Computed values

1. CoPt2Ni (Cmmm, no. 65): PBEsol (remark: not the ground state) net magnetization 0.00 μ_B/atom
2. SrMn2As2 (P-3m1, no. 164): HSE06 net magnetization 0.00 μ_B/atom
3. Na2InCrO4 (C2/m), +1.5% biaxial strain in the (001) plane, other dimensions held: PBE net magnetization 0.38 μ_B/atom
4. Mg2CrP2O9 (Iba2, no. 45): PBE+U net magnetization 0.14 μ_B/atom
5. FeNbO4 (iron(III) niobate) (Cmmm, no. 65), ↑↓↑↓ spin stacking of (110) planes: LDA net magnetization 0.00 μ_B/atom
6. KPbVO4 (Pnma, no. 62): PBE+U net magnetization 0.00 μ_B/atom
7. KScRu2O6 (Amm2, no. 38), fixed KScHf2O6 cell: PBEsol net magnetization 0.26 μ_B/atom
8. MnFeSSe, sheet, +1.2% uniaxial strain in its plane, at right angles to a shortest lattice vector: LDA (remark: doubtful) net magnetization 0.30 μ_B/atom
9. CoNiSn2 (Pmm2), +2.4% uniaxial strain along [100], other dimensions held: PBE net magnetization 0.11 μ_B/atom
10. Mn2Fe3Ni7 (Fmmm, no. 69): LDA net magnetization 1.38 μ_B/atom
11. CaMnO3 (calcium manganite) (Pnma, no. 62), ↑↓↑↓ spin stacking of (010) planes: PBE net magnetization 0.00 μ_B/atom
12. 2H-barium manganite (P6_3/mmc, no. 194), ferromagnetic: r2SCAN net magnetization 0.60 μ_B/atom
13. Tl2NiFeF7 (Imma, no. 74): PBE+U net magnetization 0.27 μ_B/atom
14. Bi2FeAlO6 (R3, no. 146): r2SCAN net magnetization 0.50 μ_B/atom
15. MnCl2 (C2/m), +3% shear strain between [010] and [100]: rev-vdW-DF2 net magnetization 0.00 μ_B/atom
16. Cr2RhB2 (Pnnm): PBE net magnetization 0.00 μ_B/atom
17. Co3Ag (P-6m2): LDA net magnetization 1.13 μ_B/atom
18. B2 AuTi (Pm-3m, no. 221): LDA net magnetization 0.14 μ_B/atom
19. BaLaNi2O5 (P4/mmm): r2SCAN net magnetization 0.34 μ_B/atom
20. MnSeO4 (manganese selenate) (Cmcm, no. 63), ↑↓↑↓ spin stacking of (001) planes: r2SCAN net magnetization 0.00 μ_B/atom
21. tetragonal SRO (I4/mcm, no. 140): PBEsol net magnetization 0.35 μ_B/atom [lab value: SrRuO3 (Pnma): net moment = 0.324 μB/atom (roughly, extrapolated to 0 K, by SQUID magnetometry, on a single crystal)]
22. CoPtNi (Imm2, no. 44), (001) in-plane biaxial strain of -2%: PBE net magnetization 0.96 μ_B/atom
23. MnSnCl6 (R3, no. 146), (0001) in-plane biaxial strain of +2%: r2SCAN net magnetization 0.62 μ_B/atom
24. KCrF3 (Pm-3m): PBE net magnetization 0.80 μ_B/atom